- MgB2C2 (space group #58), neutral C interstitial (C_i), 60-atom cell: GGA-PBEsol (remark: doubtful) net magnetic moment of the simulation cell (spin only) 0.284 μB, maximum site-projected spin moment 0.031 μB
- Ta3B2 (space group #127), substitutional Sc impurity at the Ta site (Sc_Ta) (12-fold site), 1 in 18: BLYP average DOS within approximately ±0.4 eV of the Fermi level 0.355 states/eV per atom
- CaSc2Zr3N6 (space group #2): r²SCAN a-axis lattice constant 3.243 angstrom, lattice parameter b 6.529 angstrom, c 7.276 angstrom
- Pt5Ni (space group #189), (10-10)-oriented surface, 16.3 Å film: GGA-PBEsol mean nearest-neighbour distance 2.626 angstrom, slab thickness d between the centres of the outermost atoms 14.74 angstrom, minimum atomic pair distance r_min 2.573 angstrom
- VMo4 (space group #166), (0001)-oriented surface, 17.9 Å film: vdW-DF-cx average DOS within approximately ±0.2 eV of the Fermi level 0.743 states/eV per atom
- Zr3RhN, (110)-oriented film, about 9 Å thick (on the ordered crystal's own axes), with Sn for the outermost Zr: GGA-PBEsol work function 4.3 eV
- KCN (space group #9), (010)-oriented surface, 6.5 Å film: r²SCAN (remark: doubtful: it includes the strain energy of another functional's geometry) surface energy per unit area 0.2 J/m2
- Ru3Sn7 (space group #229), substitutional Cu impurity at the Sn site (Cu_Sn) (7-fold site), 1 in 28: GGA-PBEsol (remark: doubtful) substitution energy 2.0 eV
- CaMg2Cu4 (space group #139): r²SCAN a-axis lattice constant 6.600 angstrom, c 5.406 angstrom
- GeSi5 (space group P2), neutral Si vacancy (site 5 of 5), 48-atom cell, Ge-rich: WC (remark: doubtful: it includes the strain energy of another functional's geometry) E_form 3.2 eV
- YMoN3 (space group #11), (010)-oriented surface, 5.4 Å film: r²SCAN IP 4.2 eV
- In2Al3P4Sb (space group Cm): r2SCAN+SOC (remark: doubtful: it includes the strain energy of another functional's geometry) E_form -0.5 eV atom⁻¹
- Mg4ScSe5 (space group #139), (001)-oriented surface, 13.7 Å film: GGA-PBEsol average DOS within approximately ±0.2 eV of the Fermi level 0.273 states/eV per atom
- BaWN3 (space group #1), neutral N monovacancy (V_N) (site 4 of 6), 30-atom cell, from the pure elements: r²SCAN E_form 2.7 eV
- Mo3SnS6Se2 (space group #156): rVV10 average DOS within approximately ±0.4 eV of the Fermi level 0.092 states/eV per atom
- SrCrNiP2 (space group #119): MACE-MPA-0 (machine-learned potential) compression modulus 56 GPa
- Bi2Se2Te (space group #160), free-standing 2D crystal, 1 layer: HISS theoretical min. direct gap 1.905 eV [expt.: bulk Bi2Se2Te (alloy, R-3m): band gap = 0.25 eV (ARPES at 10-80 K)]
- V5Pd (space group #12), (010)-oriented surface, 9.1 Å film: r²SCAN average DOS within approximately ±0.2 eV of the Fermi level 1.208 states/eV per atom
- TiPtCu4 (space group #216), substitutional Ta impurity at the Ti site (Ta_Ti), 1 in 4: HISS average DOS within approximately ±0.4 eV of the Fermi level 0.273 states/eV per atom
- Fr2RbSb (space group P63/mmc): PET-MAD-S 1.6 (machine-learned potential) E_form -0.5 eV atom⁻¹
- Mg2MnCoNi4N2 (space group #139): vdW-DF2 (remark: not the ground state) E_form -0.2 eV atom⁻¹
- ZrSn2S5Se (space group Cm), sheet, 1 layer: r²SCAN (remark: doubtful: it includes the strain energy of another functional's geometry) E_form -0.9 eV atom⁻¹
- Sc3AsS2 (space group #12), substitutional Ge impurity at the As site (Ge_As), 1 in 5: PET-OMAD-S (machine-learned potential) substitution energy 1.0 eV
- 3R beta-CuCNS, substitutional Se impurity at the S site (Se_S), 1 in 8: HSE06 theoretical largest eigenvalue gap in the neighborhood of the Fermi level 3.435 eV, theoretical occupied-unoccupied gap 3.435 eV [expt.: CuCNS (β, R3m): optical gap = 3.6 eV (p-type, absorption edge at 345 nm, diffuse reflectance)]